Calculated properties

Sc2InAlO6 (R3), R3 order with 46% unlike pairs | SCAN (remark: doubtful: it includes the strain energy of another functional's geometry) | energy relative to the R3 order with 54% unlike pairs 9.131 meV/atom
CsNiCl3 (P63/mmc), +2.4% uniaxial strain along [0001] | TPSS | largest spin moment on one atom 1.518 μB [measured: unstrained CsNiCl3 (P63/mmc): ordered moment 1.05 μB (for Ni, extrapolated to 0 K)]
cubic Sr2CuTeO6 (Fm-3m) | DFT (PBE) | lowest optical phonon at the zone centre (negative if imaginary) -139.6 cm⁻¹
ScSn<sub>3</sub>N<sub>4</sub> (#221) | MACE-MPA-0 (machine-learned potential) | shear modulus (Hill average) 44.85 GPa | Young's modulus (Hill average) 118.7 GPa | elastic constant C11 192.1 GPa | elastic constant C12 71.84 GPa | elastic constant C44 36.81 GPa
Zn<sub>2</sub>STe (#160) | DFT (PBE) | calculated smallest direct gap 0.316 eV
defect chalcopyrite CdGa<sub>2</sub>Te<sub>4</sub> | DFT (LDA) | mean electron mass 0.09 electron masses
γ′-Co<sub>4</sub>N | SevenNet-l3i5 (machine-learned potential) | shear modulus (Hill average) 46.46 GPa | Young's modulus (Hill average) 129.6 GPa | elastic constant C11 268.6 GPa | elastic constant C12 171.7 GPa | elastic constant C44 45.20 GPa | Poisson's ratio (Hill average) 0.394
NbV<sub>2</sub>MoS<sub>6</sub> (#146), +1% biaxial strain parallel to (0001) | BLYP (remark: doubtful: it relaxed to a cell whose proportions differ from the given one's by over 8%) | net moment 0.3 μB per atom
In (#141) | PET-OMAD-S (machine-learned potential) | volume 26 Å³ per atom [measured: In (I4/mmm): volume 25.49 Å³/atom (diffraction)]
L12 NiAu<sub>3</sub> | DFT (PBEsol) | volume 15 Å³ per atom
V<sub>2</sub>SiN<sub>2</sub>S<sub>2</sub> (#187), -0.8% biaxial strain parallel to (0001) | MACE-MPA-0 (machine-learned potential) | volume 12 Å³ per atom
Cd<sub>3</sub>CoSe<sub>2</sub>S<sub>2</sub> (#38), non-spin-polarized | RPBE | volume 26 Å³ per atom
TiVO<sub>4</sub> (#65) | DFT (PBEsol) | density 4.500 g/cm³ | mean distance to the nearest neighbour 1.918 Å | lattice constant a 6.436 Å | lattice constant b 6.498 Å | lattice constant c 2.873 Å | mean distance from the V site to its 6 nearest neighbours 1.917 Å
In<sub>2</sub>Sb<sub>2</sub>SeTe<sub>5</sub> (#160) | SevenNet-0+D3(BJ) (machine-learned potential) | elastic constant C44 6.52 GPa | Poisson's ratio (Hill average) 0.416 | longitudinal speed of sound in a polycrystal 2.746 km/s | transverse speed of sound in a polycrystal 1.041 km/s | elastic Debye temperature 113.4 K
Co<sub>3</sub>S<sub>4</sub> (#227), +2.25% biaxial strain parallel to (001) | MACE-MPA-0 (machine-learned potential) | volume 15 Å³ per atom [measured: unstrained Co3S4 (Fd-3m): volume 14.84 Å³/atom (diffraction)]
Mn2Re2O7 (Fd-3m) | DFT (PBEsol) | density of states within about 0.4 eV of the Fermi level 0.743 states/eV per atom | spin polarisation near the Fermi level -3.40 % | largest spin moment on one atom 4.413 μB
Zn<sub>4</sub>SeS<sub>3</sub> (#215), pressurized to 15 GPa | DFT (LDA) | volume 17 Å³ per atom
MgPb2TeO6 (Fm-3m), +1.5% biaxial strain in the (001) plane | PET-OMAD-S (machine-learned potential) | volume 13 Å³ per atom [measured: unstrained MgPb2TeO6 (Fm-3m): volume 12.79 Å³/atom (diffraction)]
CsRb<sub>3</sub>Se<sub>6</sub> (#8), -1.5% biaxial strain parallel to (001) | DFT (PBEsol) (remark: doubtful) | hole mass (harmonic mean over directions) 1.414 m_e
cubic KNbO<sub>3</sub>, -2.4% uniaxial deformation along [111], cell otherwise fixed | rev-vdW-DF2 | calculated smallest direct gap 2.077 eV
Bi<sub>2</sub>CoAlO<sub>6</sub> (#25) | DFT (LDA) (remark: not the ground state; doubtful: it includes the strain energy of another functional's geometry) | energy of formation -1.7 eV per atom
W<sub>3</sub>MoS<sub>3</sub>Se<sub>5</sub> (#156) | PBE+D3(BJ) | volume 19 Å³ per atom
ZrN (F-43m), on the lattice of NbN | PW91 | density of states within about 0.2 eV of the Fermi level 0.323 states/eV per atom | mean Fermi velocity 6.977 10⁵ m/s
MnS (P63/mmc) | DFT (LDA) (remark: not the ground state; doubtful: it relaxed to a cell whose proportions differ from the given one's by over 8%) | net moment 0.9 μB per atom
NaAuCl2 (P3m1) | DFT (PBE) | volume 28 Å³ per atom
TiAlAs2 (P-4m2) | SevenNet-l3i5 (machine-learned potential) (remark: without LO-TO splitting) | top optical phonon 279 cm⁻¹
Pb2SSe (P4/nmm) | r2SCAN+rVV10 | lowest optical phonon at the zone centre (negative if imaginary) 13.80 cm⁻¹
PbGe2SnTe5 (P3m1), -1% biaxial strain in the (0001) plane | rev-vdW-DF2 | volume 30 Å³ per atom
PtCo<sub>2</sub>Ni (#156) | DFT (PBEsol) (remark: doubtful) | density of states within about 0.2 eV of the Fermi level 0.862 states/eV per atom
Ge<sub>2</sub>Ga<sub>2</sub>Te<sub>5</sub> (#164) | DFT (LDA) | density of states within about 0.2 eV of the Fermi level 0.385 states/eV per atom
Ge<sub>3</sub>Si (#160) | DFT (PBE) (remark: without LO-TO splitting) | top optical phonon 383 cm⁻¹
CaZrO<sub>3</sub> (#156), +1% biaxial strain parallel to (0001) | HSE06@PBE | calculated smallest direct gap 5.629 eV